At the LDA level, a 2D sheet of ordered Mo₀.₅W₀.₅Te₂ (isotropic in-plane strain of -1.5%) shows a lowest optical phonon at the zone centre (negative if imaginary) of 77.93 cm⁻¹.
At the SevenNet-l3i5 (machine-learned potential) level, C₂CrMo (Pmm2, No. 25) shows a formation energy of 0.0 eV/atom.
According to rev-vdW-DF2, ordered SnZr₀.₅Ti₀.₅O₃ (Pmm2, No. 25) (uniaxial strain ∥ [010]: +3%) (remark: doubtful) has a mean electron effective mass of 0.53 m_e.
At the PBE+D3(BJ) level, PtTe2 (P-3m1) shows a volume of 24 Å³/atom. When it is measured, the volume is 24.43 Å³/atom (diffraction).
At the PET-OMAD-S (machine-learned potential) level, HfO₄Si (Cmmm, No. 65) shows a lowest optical phonon at the zone centre (negative if imaginary) of 141.8 cm⁻¹.
According to SevenNet-l3i5 (machine-learned potential), AsBi₃O₇ (P-1, No. 2) (-0.5% (001) biaxial strain) has an energy relative to the unstrained cell of 0.319 meV/atom and a mean in-plane stress, positive in tension of -0.703 GPa.
At the PBE level, Ge₃PtS₇Zr (I4mm, No. 107) (remark: doubtful: the average over energy may be far from the value at the Fermi level itself, and can even change the other way) shows a density of states within about 0.4 eV of the Fermi level of 0.260 states/eV per atom.
According to PBE+U, F₇FePdTl₂ (Imma, No. 74) has a lattice constant a of 7.998 Å, a lattice constant b of 11.08 Å and a lattice constant c of 8.460 Å.
According to PBE+D3, Se (P3₁21, No. 152) has a volume of 25 Å³/atom. In experiments on it, the volume is 27.26 Å³/atom (diffraction).
At the LDA level, ZnAl2SiO6 (I4/m) shows a calculated band gap of 1.8 eV.
At the PBE+D3(BJ) level, ZrSe2 (P-3m1) (+2% uniaxial strain along [1-100], other dimensions held) (remark: without LO-TO splitting) shows a highest zone-center phonon frequency of 243 cm-1.
According to MEAM (force field), Cu3Au-type Cu₃Pd (+2% (111) biaxial strain) has a lowest optical phonon at the zone centre (negative if imaginary) of 112.4 cm⁻¹.
According to PBE+D3, trigonal Te (P3₂21, No. 154) (at p = 1.5 GPa) has a volume of 32 Å³/atom. Experiment gives Te (P3221) at ambient pressure a volume of 33.77 Å³/atom (diffraction).
At the r2SCAN level, NaCsTe (P4/nmm) shows a calculated band gap of 1.8 eV.
According to PBE, ordered InP₀.₅As₀.₂₅Sb₀.₂₅ (R3m, No. 160) has a shear modulus (Hill average) of 24.04 GPa, a Young's modulus (Hill average) of 61.94 GPa, an elastic constant C11 of 84.09 GPa, an elastic constant C12 of 34.02 GPa, an elastic constant C13 of 26.85 GPa and an elastic constant C33 of 94.81 GPa.
At the WC level, V2HfCN2 (I4/mmm) shows a calculated band gap of 0.0 eV.
At the PBE+D3(BJ) level, MgZn3O4 (P3m1) (+3% biaxial strain in the (0001) plane, other dimensions held) shows a calculated smallest direct gap of 1.055 eV. As measured, Mg0.25Zn0.75O (alloy, wurtzite, P63mc) has a band gap of 3.8 eV (film, 300 K, optical absorption).
According to PBE, Ga₂InO₆Sc (P3m1, No. 156) (at p = 6 GPa) has a volume of 12 Å³/atom.
According to WC, Cl₄CsLa (R-3m, No. 166) (at p = 1.5 GPa) has a volume of 31 Å³/atom.
At the MACE-MPA-0 (machine-learned potential) level, KLaTe₂ (R-3m, No. 166) (-3% strain along the [1-100] axis, no transverse cell relaxation) shows an energy relative to the unstrained cell of 5.993 meV/atom and a uniaxial stress, positive in tension of -1.586 GPa.
At the MACE-MPA-0 (machine-learned potential) level, C₃Nb₄Ta₂ (Cm, No. 8) shows a bulk modulus of 250 GPa.
According to LDA, TaSi (P63/mmc) (at 1.5 GPa) has a lowest optical phonon at the zone centre (negative if imaginary) of 64.30 cm⁻¹.
At the PBEsol level, O₆TiY₃ (P-62m, No. 189) (+2% (0001) biaxial strain) shows a calculated band gap of 0.0 eV.
At the PBEsol level, dhcp Pd (P63/mmc) (started as P63/mmc) shows a volume of 15 Å³/atom. Experimentally, Pd (Fm-3m) has a volume of 14.71 Å³/atom (diffraction).